Simulation summary

DFT-PBEsol predicts that CuGaO2 (copper gallium oxide) (space group Pna21, no. 33) (remark: doubtful: the gap is so narrow that the bands may be crossed or inverted) has a computed band gap of 0.14 eV. Experiment gives CuGaO2 (Pna21) a band gap of 1.47 eV (powder, diffuse reflectance absorption edge).
MACE-MPA-0 (machine-learned potential) predicts that Hf2LuNbO8 (space group Cmm2, no. 35) (remark: without LO-TO splitting) has a highest zone-center phonon of 759 cm⁻¹.
DFT-PBE predicts that GaPO4 (gallium orthophosphate) (space group I-4, no. 82) has a lowest optical phonon at the zone centre (negative if imaginary) of 137.1 cm⁻¹.
DFT-PBE gives NiGa4 (space group I4/mmm) a volume of 17.5 Å³ per atom.
GFN1-xTB (tight binding) predicts that PtS2Se2Zr (space group Pm, no. 6) (remark: doubtful: it relaxed to a cell whose proportions differ from the given one's by over 8%; without LO-TO splitting) has a highest zone-center phonon of 360 cm⁻¹.
DFT (LDA) predicts that hP12-WB2 (space group P63/mmc) has a density of states within about 0.4 eV of the Fermi level of 0.281 states/eV per atom.
DFT-PBEsol predicts that Al2C2Mo3Ti (space group P3m1, no. 156) (+1% uniaxial strain along [0001]) has a volume of 13.1 Å³ per atom.
DFT-PBEsol predicts that TiTa3Co8 (space group P-4m2) has a formation energy of -0.28 eV per atom.
DFT-PBEsol predicts that rock-salt VN (space group Fm-3m) has a volume of 8.4 Å³ per atom. Experimentally, VN (Fm-3m) has a volume of 8.77 Å³/atom (diffraction).
PBE+D3(BJ) predicts that HfSSe (space group P3m1) (-1.5% biaxial strain in the (0001) plane) has a strain normal to the (0001) plane of 0.563 %.
mBJ predicts that Ge2O6Sn (space group C222, no. 21) (at 5 GPa) has an electron effective mass of 0.55 electron masses.
DFT-PBEsol predicts that MgZnW2O8 (space group P2) has a shortest distance from Mg to its first shell of neighbours of 2.064 Å and a longest distance from Mg to its first shell of neighbours of 2.139 Å.
DFT-PBEsol predicts that CGeSi2 (space group P3m1, no. 156) (-3.6% uniaxial strain along [0001]) (remark: without LO-TO splitting) has a highest zone-center phonon of 751 cm⁻¹.
PET-OMat-S (machine-learned potential) predicts that BiCuMg (space group P4/nmm, no. 129) has an elastic constant C11 of 79.55 GPa, an elastic constant C12 of 26.63 GPa, an elastic constant C13 of 37.80 GPa, an elastic constant C33 of 80.51 GPa and an elastic constant C44 of -35.35 GPa.
DFT-r2SCAN gives CdGe2O7Sn (space group C2, no. 5) (-0.8% biaxial strain in the (001) plane) an electron effective mass of 0.27 electron masses.
DFT-PBEsol predicts that MnRh3B2C2 (space group P-6m2) has a density of states within about 0.2 eV of the Fermi level of 0.277 states/eV per atom.
DFT-PBEsol predicts that Fe3La2Ru3Si4 (space group P2/m, no. 10) has a lattice constant a of 5.280 Å, a lattice constant b of 7.211 Å, a lattice constant c of 5.434 Å, a density of 7.766 g/cm³, a mean distance to the nearest neighbour of 2.480 Å and a β of the conventional cell of 117.2 °.
SevenNet-l3i5+D3(BJ) (machine-learned potential) predicts that HfGeSi4N8 (space group Pm) has a volume of 11.8 Å³ per atom.
revTPSS gives InAlN2 (space group R3m) an electron effective mass of 0.09 electron masses.
DFT-PBEsol predicts that GeMgO6Ti2 (space group R3, no. 146) (-3% biaxial strain in the (11-20) plane) (remark: doubtful) has an electron effective mass of 1.97 electron masses.
DFT-r2SCAN predicts that theta-aluminum oxide (remark: without LO-TO splitting) has a highest zone-center phonon of 843 cm⁻¹. In the lab, Al2O3 (corundum, R-3c) shows a highest zone-centre phonon of 751 cm⁻¹ (ceramic, Raman backscattering).
PET-OMat-S (machine-learned potential) predicts that Mo2N3W (space group P-3m1, no. 164) (+1% uniaxial strain along [0001]) has a volume of 10.1 Å³ per atom.
PET-MAD-S 1.6 (machine-learned potential) gives ordered In0.5Ga0.5Sb (space group P3m1, no. 156) (-1% biaxial strain in the (10-10) plane) a lowest optical phonon at the zone centre (negative if imaginary) of 40.20 cm⁻¹.
optB88-vdW predicts that HfZrN2 (space group P4/mmm) has a volume of 12.0 Å³ per atom.